First-principles data

HSE06 gives P incorporated on the Te sublattice (next to 1 Cd and 3 Zn) in ZnCd₂MgTe₄ (space group R3m) (1 in every 16 substituted) a calculated gap between filled and empty levels of 0.000 eV.
HSE06 gives a VMoTiO₆(1 0 0) slab (space group P4₂nm) (film thickness 9.4 Å) a calculated band gap of 0.6 eV.
PBEsol gives the (110) surface of Fe5Al4Si (space group P4/mmm) (6.0 Å film) a surface energy of 2.4 J/m2.
r2SCAN+rVV10 gives the (010) surface of TaW3 (space group Immm) (4.5 Å film) a work function of 4.7 eV.
r2SCAN gives Ag incorporated on the Zn sublattice (site 2 of 3) in SnZn₄Au₃Ba₂ (space group C222) (1 in every 12 substituted) a substitution energy of 0.3 eV.
r2SCAN gives a NiSr₂O₃Cl(1 0 0) slab (space group P4/nmm) (film thickness 3.8 Å) a net magnetic moment of 0.1 μB/atom.
HSE06+D3(BJ) gives P substituting for Se in Hf2SnS5Se (space group P3m1) (1 in 4) (remark: doubtful) a calculated widest gap near the Fermi level of 0.844 eV, a net spin moment of the cell of 0.000 μB and a largest spin moment on one atom of 0.000 μB.
r2SCAN+rVV10 predicts that N incorporated on the O sublattice (site 1 of 3) in V₃O₇ (space group Pmmn) (1 in every 28 substituted) has a substitution energy of 3.8 eV.
HLE17 predicts that the (110) surface of CsKPdH2 (space group I4mm) (9.0 Å film) has an ionization energy of 3.5 eV.
r2SCAN predicts that cubic antiperovskite ZnNi₃N has a density of states within about 0.4 eV of the Fermi level of 0.682 states/eV per atom.
HSE06 gives the (110) surface of Sr4GaBi (space group C2/c) (15.1 Å film) (remark: doubtful: a label or description may not fit the structure that was computed) a work function of 2.5 eV.
r2SCAN predicts that Cd₃MgSeSTe₂ (space group Cm) has a hole mass (harmonic mean over directions) of 0.305 m_e, a shear modulus (Hill average) of 15.50 GPa, a Young's modulus (Hill average) of 41.84 GPa, an energy of mixing from MgCd3S2Te2 and MgCd3Se2Te2 in the Cm structure of 0.212 meV/atom, a Poisson's ratio (Hill average) of 0.350 and a longitudinal speed of sound in a polycrystal of 3.666 km/s.
PBEsol gives an In₂Sc₃Mg(1 1 0) slab (space group P4/mmm) (film thickness 7.5 Å) a density of states within about 0.2 eV of the Fermi level of 1.337 states/eV per atom.
PBEsol predicts that a neutral vacancy on the Pt sublattice in PtCo₂ (space group Pnma) (24-atom host supercell) has a density of states within about 0.4 eV of the Fermi level of 1.128 states/eV per atom, a spin polarisation near the Fermi level of -57.92 %, a net spin moment of the cell of 30.99 μB and a largest spin moment on one atom of 1.853 μB.
r2SCAN+rVV10 predicts that a neutral Li interstitial in Li3SbNi2O6 (space group C2/m) (36-atom cell) has a net spin moment of the cell of 11.02 μB and a largest spin moment on one atom of 1.640 μB.
r2SCAN predicts that RbCs₃Br₄F₄ (space group Amm2) has a volume of 30 Å³/atom.
Experiment gives CaCO3 (P-1) a volume of 11.35 Å³/atom (293 K, diffraction). HSE06 gives CaCO₃ (space group P1̄) a volume of 12 Å³/atom.
PBEsol predicts that AlZn₃Sc₂ (space group P6₃/mmc) has a bulk modulus of 93 GPa.
rVV10 gives Sn₂Sb₂Se₅ (space group P3̄m1) a bulk modulus of 42 GPa.
PET-MAD-S 1.6+D3(BJ) (machine-learned potential) gives Cd₄Ba₄P₄Br₃Cl (space group R3m) an elastic constant C44 of 1.99 GPa, a highest zone-centre vibration of the computed cell of 286.1 cm⁻¹, an energy of mixing from BaCdPCl and BaCdPBr in the R3m structure of 1.065 meV/atom and a Poisson's ratio (Hill average) of 0.381.
LDA predicts that Br substituting for Te (site 5 of 6) in Mg2Cd5STe6 (space group Cm) (1 in 12) (remark: doubtful: it includes the strain energy of another functional's geometry) has a substitution energy of 0.1 eV.
vdW-DF2 gives a ZnHgSSe(0 1 0) slab (space group Pm) (film thickness 14.1 Å) (remark: doubtful: it includes the strain energy of another functional's geometry) a surface energy of 0.2 J/m2.
HSE06 predicts that an AlTiN(1 0 0) slab (space group I4̄m2) (film thickness 8.3 Å) has a calculated band gap of 0.0 eV.
HSE06 predicts that neutral H at an interstitial site in ZnScLa₂ (space group P4mm) (32-atom host supercell) has a density of states within about 0.4 eV of the Fermi level of 0.906 states/eV per atom.
TASK gives the (001) surface of AlNbO4 (space group P2/c) (7.3 Å film) a calculated band gap of 3.7 eV.
r2SCAN predicts that Ti substituting for V in Ca2VO3 (space group C2/m) (1 in 8) has a net spin moment of the cell of 1 μB and a largest spin moment on one atom of 2.315 μB.
r2SCAN predicts that a neutral vacancy on the O sublattice in OsTiSr₂O₆ (space group Fm3̄m) (40-atom cell, μi = μi(pure element)) has a formation energy of 5.0 eV.
PBEsol predicts that Zn₇CdS₆Te₂ (space group P3m1) has an elastic constant C33 of 124.8 GPa, an elastic constant C44 of 23.04 GPa and a Poisson's ratio (Hill average) of 0.314.
r2SCAN+rVV10 gives CuCo₃La₂As₄ (space group P4̄m2) a density of states within about 0.4 eV of the Fermi level of 0.397 states/eV per atom, a spin polarisation near the Fermi level of -5.53 % and a largest spin moment on one atom of 1.692 μB.
r2SCAN-L predicts that W incorporated on the vanadium sublattice (site 2 of 2) in InV₄C₂Sb (space group P6̄m2) (1 in every 16 substituted) (remark: doubtful: it includes the strain energy of another functional's geometry) has a substitution energy of 1.0 eV.
PBEsol gives Ni incorporated on the Pd sublattice (10-fold site) in SnPdSc (space group P6̄2c) (1 in every 12 substituted) a density of states within about 0.4 eV of the Fermi level of 0.405 states/eV per atom.
optB88-vdW predicts that a GaNi₂Pt(1 0 0) slab (space group I4̄m2) (film thickness 3.7 Å) has a work function of 4.8 eV.